Experiment gives Ba2FeUO6 (Fm-3m) a volume of 14.61 Å³/atom (diffraction). According to r²SCAN+U, Ba2FeUO6 [I4/mmm] has an average volume per atom of 15.0 Å³ per atom.

Experimentally, BaCo2(PO4)2 (R-3) has a volume of 12.15 Å³/atom (298 K, diffraction). At the DFT-r2SCAN level, BaCo2(PO4)2 [R-3] shows an average volume per atom of 12.1 Å³ per atom.

At the DFT-PBE level, Fe2CoNi [Fm-3m] shows an average volume per atom of 11.6 Å³ per atom.

At the r²SCAN+rVV10 level, AgGaGeSe4 [I-4] shows an average volume per atom of 24.8 Å³ per atom.

At the DFT-r2SCAN level, SrAlGe [P-6m2] shows an average volume per atom of 25.4 Å³ per atom.

In the lab, Tl4SnS4 (P21/c) shows a volume of 28.52 Å³/atom (293 K, diffraction). According to DFT-r2SCAN, Tl4SnS4 [P21] has an average volume per atom of 30.3 Å³ per atom.

According to DFT-r2SCAN, PbNiO3 [Pnma] has an average volume per atom of 11.2 Å³ per atom.

At the DFT-r2SCAN level, Ca2Cu2ZnGe3 [Amm2] shows an average volume per atom of 18.9 Å³ per atom.

According to DFT-r2SCAN, PtAu7In2 [Amm2] has an average volume per atom of 17.9 Å³ per atom.

At the DFT-r2SCAN level, SmZnGa [P63/mmc] shows an average volume per atom of 21.1 Å³ per atom.

At the r²SCAN+D4 level, LiIrH8 [I-4] shows an average volume per atom of 8.7 Å³ per atom.

According to DFT-r2SCAN, RbCuMn3S4 [Cmme] has an average volume per atom of 24.7 Å³ per atom.